Simulation summary

- PtTeSe4 in P-1: LDA density of states within about 0.4 eV of the Fermi level 0.410 states/eV per atom
- orthorhombic hafnium titanium vanadium oxide (HfTi₂VO₈) in Immm, #71: PBEsol density of states within about 0.4 eV of the Fermi level 0.290 states/eV per atom, spin polarisation near the Fermi level 87.34 %, shear modulus (Hill average) 105.0 GPa, Young's modulus (Hill average) 273.0 GPa, largest spin moment on one atom 0.742 μB, Poisson's ratio (Hill average) 0.300
- hexagonal titanium nickel germanide (TiNi₃Ge₂) in P6₃/mmc, #194: HISS density of states within about 0.4 eV of the Fermi level 0.457 states/eV per atom
- WTlOBr4 in C2/m, neutral Br vacancy (site 2 of 2), 28-atom cell: r2SCAN density of states within about 0.4 eV of the Fermi level 0.581 states/eV per atom
- monoclinic neptunium silicide (NpSi₂) in C2/c, #15, calcium replacing neptunium (Ca_Np), site fraction 1/8: LDA density of states within about 0.4 eV of the Fermi level 1.772 states/eV per atom, spin polarisation near the Fermi level 9.37 %, net spin moment of the cell 3.767 μB, largest spin moment on one atom 3.314 μB
- HfN in P63/mmc, O substituting for N, 1 in 16: PBEsol density of states within about 0.4 eV of the Fermi level 0.205 states/eV per atom
- trigonal niobium molybdenum aluminum carbide (NbMo₃Al₂C₂) in P3m1, #156: LDA density of states within about 0.4 eV of the Fermi level 0.521 states/eV per atom
- tetragonal Fe₂GeSi in P4/mmm, #123, antimony replacing silicon (Sb_Si), site fraction 1/8: r2SCAN (remark: doubtful: the average over energy may be far from the value at the Fermi level itself, and can even change the other way) density of states within about 0.4 eV of the Fermi level 0.595 states/eV per atom
- triclinic lanthanum oxide (LaO₂) in P1̄, #2: HSE06 (remark: doubtful: the cell isn't fully relaxed) density of states within about 0.4 eV of the Fermi level 0.250 states/eV per atom
- orthorhombic yttrium nickel titanium germanide (Y₂Ni₃TiGe₄) in C222, #21, silicon replacing germanium (Si_Ge) (site 1 of 3), site fraction 1/12: PBEsol density of states within about 0.4 eV of the Fermi level 0.498 states/eV per atom
- orthorhombic Hf₅ZrC₃N₃ in Amm2, #38, neutral antisite carbon on the nitrogen sublattice (C_N) (next to 5 Hf and 1 Zr), 24-atom supercell: MS0 density of states within about 0.4 eV of the Fermi level 0.194 states/eV per atom
- tetragonal TaWMo₁₄ intermetallic in P4/mmm, #123, neutral antisite tantalum on the molybdenum sublattice (Ta_Mo) (site 2 of 5), 32-atom supercell: HSE06 density of states within about 0.4 eV of the Fermi level 0.403 states/eV per atom
- Mo3P in I-42m, Se substituting for P, 12.5% Se: r²SCAN+rVV10 density of states within about 0.4 eV of the Fermi level 0.672 states/eV per atom
- orthorhombic titanium nickel silicide (TiNi₃Si₄) in Pmc2₁, #26, antimony replacing silicon (Sb_Si) (site 3 of 4), dopant: Sb, 12.5%: vdW-DF-cx density of states within about 0.4 eV of the Fermi level 0.457 states/eV per atom
- tetragonal Zn₃GeSb₄ in I4̄2m, #121, neutral zinc interstitial (Znᵢ), 32-atom supercell: r2SCAN density of states within about 0.4 eV of the Fermi level 0.371 states/eV per atom
- hexagonal magnesium silicide (Mg₂Si) in P6̄2m, #189, arsenic replacing silicon (As_Si) (site 2 of 2), site fraction 1/18: r2SCAN density of states within about 0.4 eV of the Fermi level 0.185 states/eV per atom
- Nb4Co6SiGe in P-6m2: PBEsol density of states within about 0.4 eV of the Fermi level 1.137 states/eV per atom
- rhombohedral calcium rhodium arsenide (Ca₂Rh₃As) in R3̄m, #166, neutral arsenic monovacancy (V_As), 24-atom supercell: SG4 density of states within about 0.4 eV of the Fermi level 0.647 states/eV per atom
- CsUAuTe3 in Cmcm: LDA density of states within about 0.4 eV of the Fermi level 1.190 states/eV per atom, spin polarisation near the Fermi level 98.69 %, largest spin moment on one atom 2.021 μB
- rhombohedral TiCu₂Al₄ intermetallic in R3m, #160: HISS density of states within about 0.4 eV of the Fermi level 0.354 states/eV per atom
- monoclinic tantalum tin sulfide (TaSn₃S₈) in C2/m, #12, chlorine replacing sulfur (Cl_S) (site 3 of 4), site fraction 1/24: HSE06+D3(BJ) density of states within about 0.4 eV of the Fermi level 0.139 states/eV per atom
- tetragonal Sc₂TiGa₉ intermetallic in P4/mmm, #123, neutral scandium interstitial (Scᵢ), 24-atom supercell: HISS density of states within about 0.4 eV of the Fermi level 0.308 states/eV per atom
- full-Heusler Co₂FeAl: r2SCAN density of states within about 0.4 eV of the Fermi level 0.371 states/eV per atom, spin polarisation near the Fermi level 1.52 %, largest spin moment on one atom 2.945 μB; vs observed: CoFe0.5Al0.5 (Pm-3m): ordered moment 2.68 μB (film, 10 nm, for Fe, 300 K, XMCD sum rules)
- Zr4AlN3 in P63/mmc, C substituting for N (site 1 of 2), 1 in 18: HSE06 density of states within about 0.4 eV of the Fermi level 0.187 states/eV per atom
- trigonal zirconium tungsten aluminum carbide (Zr₃W₃Al₂C₄) in P3m1, #156, neutral antisite tungsten on the zirconium sublattice (W_Zr) (site 3 of 3), 48-atom supercell: r²SCAN+rVV10 density of states within about 0.4 eV of the Fermi level 0.404 states/eV per atom
- tetragonal zirconium tantalum silicide (ZrTaSi) in P4/nmm, #129: rev-vdW-DF2 density of states within about 0.4 eV of the Fermi level 0.445 states/eV per atom
- cubic manganese cadmium oxide (Mn₇CdO₁₂) in Im3̄, #204, neutral manganese monovacancy (V_Mn) (4-fold site), 40-atom supercell: r2SCAN density of states within about 0.4 eV of the Fermi level 0.172 states/eV per atom, spin polarisation near the Fermi level 99.94 %, net spin moment of the cell 47 μB, largest spin moment on one atom 3.576 μB
- MnFe2Al in F-43m, neutral Mn vacancy, 32-atom cell: r²SCAN+rVV10 density of states within about 0.4 eV of the Fermi level 0.907 states/eV per atom, spin polarisation near the Fermi level -4.11 %, net spin moment of the cell 17.16 μB, largest spin moment on one atom 3.385 μB
- orthorhombic palladium nickel germanide (Pd₃Ni₄Ge₄) in Imm2, #44: v2-sregTM density of states within about 0.4 eV of the Fermi level 0.423 states/eV per atom
- WPt6Ni in P4/mmm, Al substituting for Pt (next to 8 Pt and 4 W), 1 in 24: HSE06 density of states within about 0.4 eV of the Fermi level 0.407 states/eV per atom, spin polarisation near the Fermi level -18.21 %, net spin moment of the cell 4.367 μB, largest spin moment on one atom 1.022 μB
- TiTaIr2Co4 in Pmm2, neutral Co vacancy (site 1 of 4), 32-atom cell: PBEsol density of states within about 0.4 eV of the Fermi level 1.081 states/eV per atom
- tetragonal titanium nickel silicide (TiNi₂Si₂) in I4/mmm, #139, neutral interstitial carbon (Cᵢ), 25-atom supercell: r²SCAN+rVV10 density of states within about 0.4 eV of the Fermi level 0.563 states/eV per atom